{"formula": "orthorhombic H4 O4 Pb1", "sg": "Fdd2, #43", "case": "compare: mixture", "xc": "RPBE", "GGA-RPBE atomic volume [Å3/atom]": 9.88, "formation energy computed using the RPBE functional [eV per atom]": -0.760}
{"formula": "MnP-type nickel monosilicide", "case": "compare: elements", "measured": "volume = 12.10 Å³/atom (diffraction), formation enthalpy = -85.3 kJ/mol (298 K)", "xc": "RPBE", "GGA-RPBE atomic volume [Å3/atom]": 12.47, "formation energy computed using the RPBE functional [eV per atom]": -0.464}
{"formula": "tetragonal In2 Na1 P1 S2", "sg": "I-4m2, #119", "case": "compare: mixture", "xc": "RPBE", "GGA-RPBE atomic volume [Å3/atom]": 28.32, "formation energy computed using the RPBE functional [eV per atom]": -0.639}
{"formula": "Ta11W3Pt2Se2", "sg": "P4mm", "case": "compare: mixture", "xc": "RPBE", "GGA-RPBE atomic volume [Å3/atom]": 19.56, "formation energy computed using the RPBE functional [eV per atom]": -0.307}
{"formula": "α-platinic oxide", "sg": "P-3m1, #164", "case": "compare: structure", "measured": "PtO2 (phase not stated): formation enthalpy = -133.98 kJ/mol (298 K)", "xc": "RPBE", "GGA-RPBE atomic volume [Å3/atom]": 16.50, "formation energy computed using the RPBE functional [eV per atom]": -0.368}
{"formula": "tetragonal plumbous fluoride (PbF2)", "sg": "P4/nmm, #129", "case": "compare: structure", "measured": "PbF2 (Fm-3m): volume = 17.38 Å³/atom (diffraction); PbF2 (phase not stated): formation enthalpy = -663 kJ/mol (298 K)", "xc": "RPBE", "GGA-RPBE atomic volume [Å3/atom]": 17.45, "formation energy computed using the RPBE functional [eV per atom]": -2.230}
{"formula": "cubic Al3 Fe2 O12 Y3", "sg": "Ia-3d, #230", "case": "compare: mixture", "xc": "RPBE", "GGA-RPBE atomic volume [Å3/atom]": 11.91, "formation energy computed using the RPBE functional [eV per atom]": -2.617, "largest atomic magnetic moment calculated with the RPBE functional [Bohr magnetons]": 3.88}
{"formula": "orthorhombic Pt2 Si1 Sn1", "sg": "Pmmn, #59", "case": "compare: mixture", "xc": "RPBE", "GGA-RPBE atomic volume [Å3/atom]": 18.76, "formation energy computed using the RPBE functional [eV per atom]": -0.571}
{"formula": "sudburyite (PdSb)", "sg": "P63/mmc", "case": "compare: mixture", "measured": "volume = 20.10 Å³/atom (diffraction)", "xc": "RPBE", "GGA-RPBE atomic volume [Å3/atom]": 21.67, "formation energy computed using the RPBE functional [eV per atom]": -0.408}
{"formula": "monoclinic Lu1 O3 Y1", "sg": "Cm, #8", "case": "compare: mixture", "xc": "RPBE", "GGA-RPBE atomic volume [Å3/atom]": 13.98, "formation energy computed using the RPBE functional [eV per atom]": -3.321}
{"formula": "rhombohedral As1 Bi1 Y2", "sg": "R-3m, #166", "case": "compare: mixture", "xc": "RPBE", "GGA-RPBE atomic volume [Å3/atom]": 28.78, "formation energy computed using the RPBE functional [eV per atom]": -1.175}
{"formula": "rhombohedral Be3 Ni6 Si2", "sg": "R-3m, #166", "case": "compare: mixture", "xc": "RPBE", "GGA-RPBE atomic volume [Å3/atom]": 10.18, "formation energy computed using the RPBE functional [eV per atom]": -0.457}